DFT results

1. ordered Cs0.5Rb1.5S in P-4m2: DFT (PBEsol) (remark: without LO-TO splitting) highest Γ-point phonon frequency 178 cm^-1
2. Pt3SeS3Te2 in P3m1, -2.4% biaxial strain in the (0001) plane: HSE06+D3(BJ) (remark: doubtful: it relaxed to a cell whose proportions differ from the given one's by over 8%) calculated energy gap 0.00 eV
3. ordered CsNa0.5Li0.5Te0.75Se0.25 in Fmm2: DFT (r2SCAN) calculated energy gap 2.70 eV
4. NaGeAs in P3m1: r²SCAN+D3(BJ) calculated energy gap 0.56 eV
5. Sc2MnCo2Sn in P-3m1: DFT (PBEsol) V/N 15.1 Å³ per atom
6. Mg2Hg3Se3Te2 in R3m, -3% biaxial strain in the (0001) plane: DFT (r2SCAN) unit cell dimension a 4.312 Å, unit cell dimension c 55.28 Å, density ρ 6.393 g/cm³, mean nearest-neighbor separation 2.649 Å, d_min(Se–first shell) 2.562 Å, maximum first-shell bond length around selenium 2.674 Å
7. CsRbCaClI3 in Imm2: DD-RSH-CAM calculated smallest valence-to-conduction band gap at the same k-point 6.572 eV
8. Ca2PtO4 in Cmmm: rMS-RPBEl (remark: doubtful) hole effective mass (harmonic mean over directions) 1.856 mₑ
9. Ga2BP3 in Cmc21, +1.5% uniaxial strain along [010], other dimensions held: DFT (r2SCAN) min. optical phonon freq. at Γ (imag. as negative) 102.9 cm^-1, mean high-frequency relative permittivity 9.778, orientationally averaged refractive index in the long-wavelength limit 3.127
10. Co4AlIn2Ge in Pmmm, +1.5% biaxial strain in the (001) plane: DFT (PBEsol) magnetic moment 0.23 Bohr magnetons per atom
11. Ti2NbCoIr2Al6 in Amm2: HISS near-Fermi-level density of states (DOS, window half-width ≈ 0.4 eV) 0.332 states/eV per atom, excess enthalpy over a mechanical mixture of Cmmm Ti3CoIr2Al6 and Cmmm Nb3CoIr2Al6 -13.13 meV atom⁻¹
12. RbZnP in P4/nmm, lattice parameters set to KZnP values: r²SCAN0 calculated energy gap 1.71 eV
13. AlP in P42/mnm: GW (G₀W₀@LDA) calculated energy gap 2.50 eV; vs measured: AlP (F-43m): band gap 2.45 eV (300 K, indirect)
14. Lu2ZnC in P63/mmc: PET-OMat-S (machine-learned potential) VRH shear modulus G 32.95 GPa, Young's modulus (Voigt–Reuss–Hill average) 85.46 GPa, C11 146.4 GPa, C12 48.53 GPa, C13 43.28 GPa, C33 88.09 GPa
15. AlB2-type ZrB2 in P6/mmm: DFT (r2SCAN) V/N 10.3 Å³ per atom; vs measured: volume 10.18 Å³/atom (diffraction)
16. BeHg4S5 in I-4: DFT (r2SCAN) formation energy -0.41 eV per atom